DFT results

formula	symmetry	case	functional	remark	top optical phonon [cm⁻¹]	expt.
AuNCO	Cmcm	on the lattice of AgNCO	rVV10	without LO-TO splitting	2123	-
Fe-Ni compound Fe5Ni	#123	-	MEAM (force field)	not the ground state; doubtful: it relaxed to a cell whose proportions differ from the given one's by over 8%; without LO-TO splitting	254	-
YNi3Ag2	P6/mmm	-	PBEsol	without LO-TO splitting	281	-
zirconium tungsten titanium silicide (ZrWTi2Si4)	#6	-	PBEsol	without LO-TO splitting	452	-
PF3	Ama2	at 1 GPa	rVV10	without LO-TO splitting	775	-
Pd5Ag	P4/mmm	-	r²SCAN	without LO-TO splitting	211	-
CdN2Si	#166	-	PBEsol	without LO-TO splitting	1203	-
lead silicide (Pb2Si)	#119	-	PET-OMat-S (machine-learned potential)	without LO-TO splitting	273	-
Mo-Ir-Cu compound MoIr2Cu	#123	-	HSEsol	without LO-TO splitting	249	-
sphalerite-type cadmium telluride	-	-	optB88-vdW	doubtful: the differences between the cells may be largely numerical noise or rounding; without LO-TO splitting	134	highest zone-centre phonon = 141 cm⁻¹ (Raman scattering)
titanium nitride (Ti6N)	#162	+1.5% biaxial strain parallel to (0001), zero out-of-plane strain	PBEsol	without LO-TO splitting	560	-
AlGa3N2Sb2	#35	in the unit cell of Ga3AlN2As2	r²SCAN	without LO-TO splitting	640	-
niobium titanium silicide (NbTiSi2)	#38	-	PET-MAD-S 1.6 (machine-learned potential)	without LO-TO splitting	460	-
indium aluminum phosphide (In4AlP5)	#160	-	PET-OMAD-S (machine-learned potential)	without LO-TO splitting	427	-
BiOSbSr4	#107	-	r²SCAN	without LO-TO splitting	283	-
IrNi2GaB	P4/mmm	-	HSE06	without LO-TO splitting	715	-
gallium aluminum antimonide (Ga3AlSb4)	#38	ε_[001] = +1.2%, uniaxial	HSE06	without LO-TO splitting	327	-
copper tantalum oxide (CuTaO3)	#12	-	PBEsol	without LO-TO splitting	909	-
calcium manganese chromium selenide (CaMnCr4Se8)	#216	ε_[111] = -0.5%, uniaxial	PET-OMat-S (machine-learned potential)	without LO-TO splitting	271	-
HfNb2Mo	P4/mmm	-	HSE06	without LO-TO splitting	226	-
Al3BInSb5	#160	-	PET-OMat-S (machine-learned potential)	without LO-TO splitting	519	-
Nb-Co-Cu compound NbCo2Cu	#123	-	PBEsol	without LO-TO splitting	268	-
Ca-Au-Li compound CaAuLi	#44	under 3 GPa pressure	PBEsol	without LO-TO splitting	397	-
Al2AsGa2N3	#35	in the unit cell of Ga2Al2N3P	r²SCAN	without LO-TO splitting	610	-